r2SCAN meta-GGA run on HfNbPd(100) slab (P4/nmm, No. 129), 6.8 Å film finished: workfunction = 3.51 eV
N12 run on AlB3N4 (P-43m, No. 215), neutral aluminum-site vacancy, 64-atom cell, from the pure elements finished: energy of formation = 5.93 eV
r2SCAN meta-GGA run on NbWIrO9 (P3) finished: D(E) averaged from about 0.4 eV below to about 0.4 eV above EF = 0.325 states/eV per atom
DFT-LDA run on Sc6Sn2O (Fm-3m), neutral Sc vacancy, 36-atom cell finished: D(E) averaged from about 0.4 eV below to about 0.4 eV above EF = 1.125 states/eV per atom
HSE06 hybrid DFT run on Ta7V6(10-11) slab (R-3m, No. 166), 12.9 Å film finished: workfunction = 4.07 eV
r2SCAN+D3(BJ) run on Hf2ZrTiSe8 (P1, No. 1), antimony at the selenium position (site 4 of 8), 1 in 16 finished: substitutional energy = 2.73 eV
r2SCAN meta-GGA run on Ba2MgBi2 (Ibam) finished: cell volume per atom = 39.8 Å³/atom
r2SCAN meta-GGA run on Ca4BiTe2Br (Cccm, No. 66) finished: hole eff. mass (directional harmonic avg.) = 0.326 mₑ, median optical excitation energy = 4.619 eV
r2SCAN meta-GGA run on Zn4CuNiSe8 (F-43m, No. 216) finished: ΔEf = -0.27 eV/atom
DFT (PBEsol) run on Ru2PtCuAl2 (P4/mmm, No. 123), silver at the platinum position, 1 in 4 finished: substitutional energy = 1.57 eV
DFT-LDA run on Ag2TlAlS4 (I-4, No. 82), indium at the aluminum position, 1 in 4 finished: theoretical widest band gap in the vicinity of the Fermi level = 0.736 eV, theoretical E_LUMO − E_HOMO = 0.355 eV
SCAN0 run on Cu2ZnSiSe4 (Pmn21) finished: theoretical widest band gap in the vicinity of the Fermi level = 2.532 eV, theoretical E_LUMO − E_HOMO = 2.532 eV [observed: band gap 2.15 eV (wurtz-stannite, indirect, E perpendicular to c, extrapolated to 0 K)]
r2SCAN meta-GGA run on PbCd3SSe3 (Pmm2, No. 25), neutral antisite lead on the sulfur sublattice, 32-atom cell, from the pure elements finished: energy of formation = 2.71 eV
r2SCAN+D3(BJ)-ATM run on ZrSnO4(100) slab (I-4m2, No. 119), 9.9 Å film finished: ionization potential (IP) = 6.75 eV
PET-OMat-S (machine-learned potential) run on HfMoAs (P-62m, No. 189) finished: cell volume per atom = 17.0 Å³/atom
r2SCAN meta-GGA run on Au5Ag2(001) slab (C2/c, No. 15), 7.5 Å film finished: D(E) averaged from about 0.2 eV below to about 0.2 eV above EF = 0.296 states/eV per atom
r2SCAN meta-GGA run on YScTa2O8 (C2, No. 5), nitrogen at the oxygen position (site 4 of 4), 1 in 16 finished: substitutional energy = 5.39 eV
SCAN+rVV10 run on Ba3Sr(100) slab (C2/m, No. 12), 15.3 Å film (remark: doubtful: it includes the strain energy of another functional's geometry) finished: γ_surf = 0.37 J/m²
WC run on Ni2CuAl (Pmmm), (110) surface, 8.2 Å film finished: D(E) averaged from about 0.2 eV below to about 0.2 eV above EF = 0.433 states/eV per atom
HSE06 hybrid DFT run on ZnIn2SiN4 (I-42m, No. 121) finished: theoretical band gap = 2.18 eV
r2SCAN+SOC run on Zr8C4O3 (C2/m), neutral Zr vacancy (next to 3 C and 2 O), 30-atom cell finished: D(E) averaged from about 0.4 eV below to about 0.4 eV above EF = 0.291 states/eV per atom
DFT (PBEsol) run on β-U3O8, hafnium at the uranium position (site 1 of 3), 1 in 12 finished: theoretical widest band gap in the vicinity of the Fermi level = 1.900 eV, theoretical E_LUMO − E_HOMO = 0.000 eV [observed: U3O8 (Amm2): band gap 1.89 eV (film, UV-vis spectroscopy)]
DFT (PBEsol) run on suredaite (PbSnS3), (010) surface plane, 7.8 Å film finished: γ_surf = 0.41 J/m²
optPBE-vdW run on alpha-TeVO4(001) slab, 18.1 Å film finished: largest on-site spin moment = 1.026 μ_B
HSE12s run on TaWN(100) slab (P4/nmm, No. 129), 6.1 Å film finished: theoretical band gap = 0.00 eV
r2SCAN meta-GGA run on GaAl7Sb2As6 (Pmm2, No. 25) finished: CBM effective mass = 0.12 mₑ
HISS run on TiV2Se6, neutral antisite titanium on the vanadium sublattice in a sheet, 27-atom cell (remark: doubtful: this k-mesh is coarse for a metal) finished: workfunction = 6.08 eV
optB88-vdW run on SrScCuTe3(010) slab (P21/m, No. 11), 10.5 Å film (remark: doubtful: it includes the strain energy of another functional's geometry) finished: γ_surf = 0.74 J/m²
MS0 run on BeZn2Te3(100) slab (Imm2, No. 44), 4.2 Å film finished: ionization potential (IP) = 5.62 eV
vdW-DF2 run on In4GaP5(100) slab (I-4m2, No. 119), 4.1 Å film finished: theoretical band gap = 1.36 eV [observed: bulk Ga0.2In0.8P (alloy, F-43m): band gap 1.54 eV (single crystal, 300 K, direct, absorption)]
MACE-MPA-0 (machine-learned potential) run on PdCuAl2 (P4/mmm), neutral Pd vacancy, 32-atom cell, from the pure elements finished: energy of formation = 1.71 eV
PET-MAD-S 1.6 (machine-learned potential) run on In8AlGaP6Sb4 (C2, No. 5) finished: aggregate compressional wave velocity VP = 4.307 km s⁻¹, polycrystalline transverse sound velocity = 2.333 km s⁻¹, Debye temperature (elastic) = 255.3 K